{"compound": "rhombohedral Rb₆PdGe₂", "space_group": "R3̄m", "method": "PBEsol", "volume [Å³ per atom]": 40}
{"compound": "triclinic Lu₁₆Bi₁₅NbO₄₈", "space_group": "P1", "method": "r2SCAN", "volume [Å³ per atom]": 15}
{"compound": "orthorhombic Ta₆Mo₅Pt", "space_group": "Immm", "method": "r2SCAN", "volume [Å³ per atom]": 17}
{"compound": "rhombohedral HgIn₂Te", "space_group": "R3̄m", "method": "r2SCAN+rVV10", "volume [Å³ per atom]": 28}
{"compound": "CuPt3(SO4)4", "space_group": "P-1", "method": "r2SCAN", "volume [Å³ per atom]": 14}
{"compound": "monoclinic Lu₁₆Zr₁₅SiO₅₆", "space_group": "Cm", "method": "r2SCAN", "volume [Å³ per atom]": 16}
{"compound": "orthorhombic Ti₃O", "space_group": "Cmmm", "system": "NM calculation", "expt.": "Ti3O (P-31c): volume = 13.72 Å³/atom (diffraction)", "method": "r2SCAN", "volume [Å³ per atom]": 13}
{"compound": "monoclinic ordered Mg₀.₂₅Zn₀.₇₅O", "space_group": "Cm", "method": "r2SCAN", "volume [Å³ per atom]": 12}
{"compound": "Cs6SeCl4", "space_group": "R-3c", "method": "r2SCAN+rVV10", "volume [Å³ per atom]": 42}
{"compound": "tetragonal ordered Cd₀.₂₅Zn₀.₇₅Se", "space_group": "I4̄2m", "method": "r2SCAN", "volume [Å³ per atom]": 24}
{"compound": "orthorhombic Y₁₁Al₂₀MoO₄₈", "space_group": "F222", "method": "r2SCAN0", "volume [Å³ per atom]": 11}
{"compound": "FeCo7", "space_group": "Im-3m", "method": "r2SCAN+rVV10", "volume [Å³ per atom]": 11}
{"compound": "monoclinic Sc₅SbTe₅", "space_group": "C2/m", "method": "r2SCAN+rVV10", "volume [Å³ per atom]": 27}
{"compound": "monoclinic ordered BeSiSb₁.₈₇₅P₀.₁₂₅", "space_group": "C2", "method": "HSEsol", "volume [Å³ per atom]": 23}
{"compound": "orthorhombic BiAlSe₃", "space_group": "Ama2", "method": "r2SCAN+rVV10", "volume [Å³ per atom]": 29}
{"compound": "monoclinic bismuth orthoborate", "space_group": "P2₁/c", "expt.": "volume = 13.07 Å³/atom (diffraction)", "method": "HSE06+D3", "volume [Å³ per atom]": 13}
{"compound": "stannite Cu₂CdSnTe₄", "method": "r2SCAN+rVV10", "volume [Å³ per atom]": 30}
{"compound": "InGaO2", "space_group": "R32", "method": "r2SCAN", "volume [Å³ per atom]": 15}
{"compound": "trigonal Fe₂Co₃Si", "space_group": "P3̄m1", "method": "r2SCAN", "volume [Å³ per atom]": 11}
{"compound": "rhombohedral NaScS₂", "space_group": "R3̄m", "method": "r2SCAN", "volume [Å³ per atom]": 20}
{"compound": "orthorhombic Sr₂SnSe₄", "space_group": "Ama2", "method": "r2SCAN+rVV10", "volume [Å³ per atom]": 30}
{"compound": "Hg4BeSe5", "space_group": "I-4", "method": "r2SCANh", "volume [Å³ per atom]": 26}
{"compound": "trigonal AlGeSb", "space_group": "P3̄m1", "method": "r2SCAN+rVV10", "volume [Å³ per atom]": 27}
{"compound": "orthorhombic potassium metaphosphate", "space_group": "Pnma", "expt.": "volume = 17.11 Å³/atom (diffraction)", "method": "HSE06", "volume [Å³ per atom]": 17}
{"compound": "rhombohedral Sn₃Se₄", "space_group": "R3̄m", "method": "r2SCAN", "volume [Å³ per atom]": 27}
{"compound": "tetragonal Ta₅Mo", "space_group": "P4/mmm", "method": "LDA", "volume [Å³ per atom]": 17}
{"compound": "rhombohedral Sr₃Pt₂", "space_group": "R3̄", "method": "r2SCAN", "volume [Å³ per atom]": 30}
{"compound": "Ag2CdSnSe4", "space_group": "I-4", "method": "r2SCAN+rVV10", "volume [Å³ per atom]": 28}
{"compound": "triclinic K₂₄Ag₇SbF₄₈", "space_group": "P1̄", "method": "r2SCAN", "volume [Å³ per atom]": 17}
{"compound": "Mo4O11", "space_group": "Pmc21", "expt.": "Mo4O11 (Pna21): volume = 15.03 Å³/atom (diffraction)", "method": "r2SCAN+U", "volume [Å³ per atom]": 16}
{"compound": "cubic indium monophosphide", "space_group": "F4̄3m", "expt.": "volume = 25.03 Å³/atom (diffraction)", "method": "HSE06+D3", "volume [Å³ per atom]": 25}
{"compound": "trigonal Hf₈Ti₈Pd₄₈C", "space_group": "P3m1", "system": "NM calculation", "method": "r2SCAN", "volume [Å³ per atom]": 15}